Calculations on the (010) surface of Hf2Nb2CN2 (Imm2) (11.1 Å film) with r2SCAN yield an average distance from each atom to its closest neighbor of 2.163 Å, a slab thickness between the outermost nuclei of 9.269 Å and a shortest interatomic distance of 2.073 Å.
With mBEEF, we obtain for tetragonal AgCsCl2 a computed minimum direct band gap of 3.299 eV.
Calculations on the Ga2ZrHf(001) surface (I-4m2) (film thickness 10.1 Å) with optB88-vdW (remark: doubtful) yield a work function φ of 3.38 eV.
With r2SCAN, we obtain for Ga substituting for Mg in MgO2 (Pa-3) (1 in 16) a lattice parameter along the a axis of 4.837 Å, a ⟨d_NN⟩ (dopant site, 6-fold coordination) of 2.005 Å and a relative change in volume per atom of 0.183 %.
With LDA+U, we obtain for the VTiO4(001) surface (P21/m) (film thickness 17.9 Å) (remark: doubtful: it includes the strain energy of another functional's geometry) a specific surface energy of 0.98 J/m^2.
Calculations on Mo2AsS2 (P21/m) with r2SCAN yield an atomic volume of 17.3 Å³ per atom.
Calculations on Al9Sc2Mg (P4/mmm) with BEEF-vdW yield a N(E) within ~0.4 eV of E_F of 0.382 states/eV per atom.
With HSEsol, we obtain for the (100) surface of Hf5CN4 (C2/m) (4.6 Å film) (remark: doubtful) a N(E) within ~0.2 eV of E_F of 0.202 states/eV per atom.
With r2SCAN+rVV10, we obtain for iron incorporated on the iridium sublattice in IrZnF6 (R-3) (on 1 of 4 sublattice sites) a net spin magnetic moment per cell of 9 μB and a highest spin magnetic moment among all atomic sites of 4.195 μB.
With HSE06+D3(BJ), we obtain for a freestanding sheet of VHf2Se3Te3 (Cm) (2-layer slab) a computed VBM–CBM gap of 0.00 eV.
With PBEsol, we obtain for the GaZnAgTe3(010) surface (Cm) (film thickness 6.5 Å) an electron affinity (EA) of 4.19 eV.
Calculations on the Pd5Ir(11-20) surface (P-6m2) (film thickness 5.5 Å) with HSE06 yield a work function φ of 5.13 eV.
With r2SCAN, we obtain for AgS2 (Cc) a lattice parameter along the a axis of 6.385 Å, a b-axis lattice constant of 11.13 Å and a lattice constant c of 7.861 Å.
With HSE06, we obtain for aluminum incorporated on the gallium sublattice (next to 8 Ta) in Ga5Ta6 (P63/mmc) (on 1 of 20 sublattice sites) a substitution energy E_sub of 0.10 eV.
With HISS, we obtain for Ti3Mo2Si3C8 (P3m1) a N(E) within ~0.4 eV of E_F of 0.223 states/eV per atom.
With r2SCAN, we obtain for P substituting for Ge (next to 4 Pt) in Ti4Pt3NiGe4 (Amm2) (1 in 8) a lattice parameter along the a axis of 4.133 Å, a b-axis lattice constant of 8.274 Å, a lattice constant c of 11.76 Å, a ⟨d_NN⟩ (dopant site, 4-fold coordination) of 2.500 Å and a relative change in volume per atom of -0.710 %.
With MACE-MPA-0 (machine-learned potential), we obtain for rock salt uranium arsenide an atomic volume of 24.1 Å³ per atom. In experiments on it, the volume is 23.96 Å³/atom (diffraction).
With LDA, we obtain for InAl4GaSe5S (Cm) (remark: doubtful: it includes the strain energy of another functional's geometry) an InGa5Se5S–InAl5Se5S mixing energy (Cm endmembers as reference) of -8.056 meV/atom.
With B3PW91, we obtain for bromine incorporated on the iodine sublattice in Cu2HgI4 (copper(I) tetraiodomercurate(II)) (P-42m) (on 1 of 16 sublattice sites) a computed gap between the highest occupied and lowest unoccupied levels of 1.714 eV.
With MACE-MPA-0 (machine-learned potential), we obtain for Zr5HfC4 (C2/m) an atomic volume of 15.5 Å³ per atom.
Calculations on the (100) surface of In4SnTe5 (I4/mmm) (8.8 Å film) with r2SCAN+SOC yield a N(E) within ~0.2 eV of E_F of 0.405 states/eV per atom.
With SevenNet-l3i5+D3(BJ) (machine-learned potential), we obtain for Au2Sr4BaO8 (I4/mmm) a bulk modulus K of 87 GPa.
Calculations on the ZnTlLiSe2(010) surface (C2/m) (film thickness 4.1 Å) with PBEsol yield a specific surface energy of 0.33 J/m^2.
With r2SCAN, we obtain for CuAuYSi2 (I-4m2) an atomic volume of 16.9 Å³ per atom.